DFT results

When NbWO4 in P21/c is calculated with PBE, the a is 5.027 Å, the b-axis length is 5.066 Å, the c lattice constant is 5.056 Å, the density ρ is 8.791 g/cm³, the nearest-neighbor distance averaged over all atoms is 2.035 Å and the ∠(a, c) of the conventional cell is 91.19 degrees.
We ran Stillinger-Weber (force field) on HgZn3S3Se in P3m1 (+3% uniaxial strain along [1-100]) and found that its strain energy Es is 5.133 meV per atom and its uniaxial stress (+ tensile, − compressive) is 2.571 GPa.
We ran vdW-DF-cx on Sn2TeSe in Pmc21 and found that its calculated band-gap energy is 0.42 eV.
When SrSi6N8 in Imm2 (-4.5% uniaxial strain along [001], other dimensions held) is calculated with r²SCAN (remark: doubtful), the harmonic average of the effective mass of holes over crystal directions is 1.785 m₀ and the strain energy Es is 30.29 meV per atom.
We ran PBE on LiZnP (lithium zinc phosphide) in F-43m, #216 and found that its lowest optical-branch frequency at the BZ center (negative for an imaginary mode) is 225.6 cm-1, its average electronic part of the relative permittivity is 9.998, its n_avg (long-wavelength limit, mean over directions) is 3.162 and its Δn (ne − no) is 0.000.
When InGaP2 in R3m, #160 (+1% equibiaxial strain in (0001)) is calculated with CHGNet 0.3.0+D3(BJ) (machine-learned potential), the volume is 22.5 A^3/atom.
We ran PBEsol on ZrNb2N3 in P-3m1, #164 (same cell size and shape as TaNb2N3) and found that its density of states N(E) averaged over approximately EF ± 0.2 eV is 0.420 states/eV per atom.
When cubic barium titanium oxide in Pm-3m, #221 (+2% (111) biaxial strain, out-of-plane dimension fixed) is calculated with PBE, the nearest-neighbor distance averaged over all atoms is 2.207 Å, the shortest Ti nearest-neighbour distance is 2.042 Å and the largest Ti–ligand distance in the first coordination shell is 2.042 Å.
When TiO2 (titanium(IV) oxide) in P6222, #180 is calculated with PBEsol, the volume is 19.8 A^3/atom. Measurements on TiO2 (P42/mnm) find a volume of 10.39 Å³/atom (diffraction).
We ran PBE on ScGaN2 in C2/m (+3% biaxial strain in the (001) plane) and found that its calculated band-gap energy is 1.10 eV.
When LiPd3 in Pm-3m, #221 is calculated with WC, the density of states N(E) averaged over approximately EF ± 0.2 eV is 0.856 states/eV per atom and the ⟨vF⟩ is 3.478 10⁵ m/s.
When ZrSiO4 in P-421m (at 2.5 GPa) is calculated with LDA, the harmonic average of the effective mass of holes over crystal directions is 2.171 m₀.
When Ge3C in Cm, #8 is calculated with PET-MAD-S 1.6 (machine-learned potential), the shear modulus (VRH average) is 64.82 GPa, the VRH Young's modulus is 160.6 GPa, the Poisson's ratio from the Hill-averaged bulk and shear moduli is 0.239, the empirically estimated Vickers hardness is 9.787 GPa, the longitudinal acoustic velocity (polycrystalline average) is 5.786 km s⁻¹ and the isotropic aggregate VS is 3.390 km s⁻¹.
When Hf2GeSiO8 in I-4, #82 is calculated with PBE, the electron effective mass is 1.32 m₀.
When RuCo2NiSi8 in Pmmm (+1.5% biaxial strain in the (001) plane) is calculated with SCAN, the density of states N(E) averaged over approximately EF ± 0.4 eV is 0.327 states/eV per atom.
We ran r2SCAN+D3(BJ) on In4Ga4SSe7 in Pm, #6 (uniaxial strain ∥ [010]: +2.4%) and found that its harmonic average of the effective mass of holes over crystal directions is 0.250 m₀, its strain energy Es is 3.305 meV per atom and its uniaxial stress (+ tensile, − compressive) is 1.684 GPa.
When thortveitite-type scandium pyrosilicate (+3% (001) biaxial strain, out-of-plane dimension fixed) is calculated with PBE, the nearest-neighbor distance averaged over all atoms is 1.746 Å, the shortest Si nearest-neighbour distance is 1.640 Å and the largest Si–ligand distance in the first coordination shell is 1.667 Å.
When Nb6AlSb in Pm-3, #200 (uniaxial strain ∥ [111]: +0.5%) is calculated with PBEsol, the density of states N(E) averaged over approximately EF ± 0.2 eV is 1.328 states/eV per atom, the strain energy Es is 0.164 meV per atom and the uniaxial stress (+ tensile, − compressive) is 0.600 GPa.
When L12 Fe3Ga in Pm-3m is calculated with PBE, the volume is 12.3 A^3/atom. Experimentally, Fe3Ga (Pm-3m) has a volume of 12.67 Å³/atom (diffraction).
We ran r²SCAN on Ni3N in P6322 (+2% biaxial strain in the (0001) plane) and found that its density of states N(E) averaged over approximately EF ± 0.2 eV is 0.529 states/eV per atom, its strain energy Es is 6.259 meV per atom and its average in-plane stress (σxx + σyy)/2 (tensile > 0) is 5.255 GPa.
We ran PBE on TaRu2IrO8 in Imm2, #44 (at a pressure of 10 GPa) and found that its calculated band-gap energy is 0.00 eV.
We ran LDA on LaMn2SbBi in P3m1 and found that its volume is 24.4 A^3/atom.
We ran r²SCAN on Fe2CoNi in Fm-3m, #225 and found that its total magnetic moment per atom is 2.16 μB per atom.
We ran PBEsol on Li2CdSiO4 in C2/m and found that its electron effective mass is 0.44 m₀.
We ran PBEsol on LaYNb2O8 in C2 (+6.75% shear strain between [100] and [010]) and found that its nearest-neighbor distance averaged over all atoms is 1.958 Å, its shortest O nearest-neighbour distance is 1.844 Å and its largest O–ligand distance in the first coordination shell is 1.933 Å.
When Al2PAs in P3m1, #156 is calculated with PBE, the harmonic average of the effective mass of holes over crystal directions is 0.356 m₀.
When LiAgCl2 in R-3m, #166 (uniaxial strain ∥ [0001]: -3%) is calculated with PBEsol, the electron effective mass is 0.37 m₀.
We ran PBE on SnWO5 in Pmn21, #31 (+2.4% uniaxial deformation along [001], cell otherwise fixed) and found that its calculated smallest valence-to-conduction band gap at the same k-point is 1.356 eV.
We ran PBE+D3(BJ) on 2H-niobium(IV) sulfide in P63/mmc, #194 (at a pressure of 6 GPa) and found that its density of states N(E) averaged over approximately EF ± 0.2 eV is 0.833 states/eV per atom.
We ran PBEsol on Al5P3As2 in R3m and found that its density ρ is 2.928 g/cm³, its nearest-neighbor distance averaged over all atoms is 2.386 Å, its a is 3.927 Å, its c lattice constant is 48.10 Å and its average distance from the Al site to its 4 nearest neighbors is 2.405 Å.
When chalcopyrite zinc tin diarsenide is calculated with PBEsol, the volume is 25.0 A^3/atom. In experiments on it, the volume is 25.04 Å³/atom (diffraction).
We ran PET-OMat-S (machine-learned potential) on hcp iridium in P63/mmc, #194 and found that its C44 is 72.99 GPa, its Poisson's ratio from the Hill-averaged bulk and shear moduli is 0.338, its longitudinal acoustic velocity (polycrystalline average) is 4.765 km s⁻¹, its isotropic aggregate VS is 2.356 km s⁻¹ and its elastic-constant Debye temperature TD is 322.4 K. In experiments on Ir (Fm-3m), the longitudinal speed of sound is 5.38 km/s (298 K) and the Debye temperature is 420 K (calorimetric, limit T to 0 K). In experiments on Ir (fcc, Fm-3m), the Poisson's ratio is 0.26 (298 K, annealed) and the transverse speed of sound is 3050 m/s, or 3.05 km/s.